Computed values

Formula & Space group & Case & Method & Remark & Result & experiment \\
\hline
Ba3Gd2P4S16 & Pbcn & - & HSE06+D3 & - & calculated band gap 3.36 eV & - \\
K₄Si₂₃ clathrate & - & - & r2SCANh & - & TD 594 K & Debye temperature 577 K (type-I clathrate) \\
calcium manganese oxide (CaMn₂O₄) & Pbcm & - & vdW-DF-cx & - & length of lattice vector a 3.156 Å; unit-cell edge length b 9.842 Å; cell length c 9.638 Å & a = 3.158, b = 9.992, c = 9.674 Å (orthorhombic postspinel, 300 K, Pbcm setting, powder XRD, on the paper's own axes) \\
MgCu2-type Al₂Lu & - & - & HSE & - & length of lattice vector a 7.765 Å & a = 7.743 Å (X-ray diffraction) \\
cubic perovskite barium iridate & - & - & r2SCAN+D3 & - & compressional wave velocity vp 5.45 km/s; shear-wave speed 2.85 km/s; TD 404 K & BaIrO3 (3C): Debye temperature 335 K (calorimetric, low-temperature specific heat) \\
L21 SnMnNi₂ & - & - & GGA-PBEsol & - & site-resolved spin magnetic moment of Ni 0.24 Bohr magnetons; site-resolved spin magnetic moment of Mn 3.42 Bohr magnetons & - \\
B2 cesium bromide & - & - & RPBE & - & total (electronic + ionic) dielectric constant 15.8 & static permittivity 6.51 (298 K, at 1 MHz) \\
CdK₃B₅O₁₀ & P2₁/c & - & HSEsol & it relaxed far from the starting structure & calculated band gap 5.48 eV & - \\
α-germanium monosulfide & - & - & r2SCAN+rVV10 & of the electrons alone, at long wavelengths & index of refraction 3.27; refractive index anisotropy (Δn) 0.122 & refractive index 3.267 (at 589 nm) \\
MoAg₂I₄O₁₄ & C2/c & structure relaxed at the r²SCAN level & HISS & - & calculated Eg (direct) 3.90 eV & - \\
Heusler Ru2HfSn & Fm-3m & - & GGA-PBE & - & length of lattice vector a 6.445 Å & - \\
MnPS₃ (manganese phosphorus trisulfide) & C2/m & - & optB86b-vdW & - & calculated Eg (direct) 1.15 eV & band gap 3.0 eV (monoclinic) \\
rock-salt rubidium bromide & Fm3̄m & - & r²SCAN & - & optical dielectric constant 2.41 & electronic permittivity 2.4 (rock salt) \\
GdFeO3 & Pnma & - & rev-vdW-DF2 & - & volume per atom 11.5 Å³/atom & volume 11.50 Å³/atom (diffraction) \\
AlAs (aluminum arsenide) & - & - & r2SCAN0 & - & formation energy per atom -0.70 eV/atom & formation enthalpy -27.8 kcal/mol (298 K) \\
tetragonal sodium thiophosphate & P4̄2₁c & - & BEEF-vdW & - & formation energy per atom -0.93 eV/atom & - \\
triphylite (lithium ferrophosphate) & - & cell and ions relaxed in r2SCAN+U & B3LYP & - & calculated Eg (direct) 4.10 eV & - \\
LiBa4Ga5Se12 & P-421c & - & GGA-PBE & - & formation energy per atom -1.23 eV/atom & - \\
hafnium indium carbide MAX phase & - & - & r2SCAN+rVV10 & - & length of lattice vector a 3.304 Å; cell length c 14.730 Å & a = 3.31 Å (powder, X-ray diffraction) \\
cubic Laves phase Mo₂Hf & - & - & BLYP & - & length of lattice vector a 7.661 Å & a = 7.555 Å (diffraction) \\
CoTiO3 & R-3 & - & r2SCAN+U & with HSE06's ε∞ & ω_max(Γ) with LO-TO splitting 774 cm-1 & - \\
Bi₁₂SiO₂₀ (bismuth silicon oxide) & I23 & - & revPBE & - & G_iso 14.3 GPa; isotropic Young's modulus 38.4 GPa; effective isotropic Poisson ratio 0.339; elastic modulus C11 81.7 GPa; elastic modulus C12 18.7 GPa; elastic modulus C13 18.7 GPa & shear modulus 33 GPa, Young's modulus 84 GPa, Poisson's ratio 0.28, C11 129.8 GPa, C12 29.4 GPa (sillenite) \\
EuSe₂ (europium diselenide) & I4/mcm & - & BLYP & - & volume per atom 28.2 Å³/atom & - \\
empressite (AgTe) & - & - & r²SCAN & - & formation energy per atom -0.06 eV/atom & - \\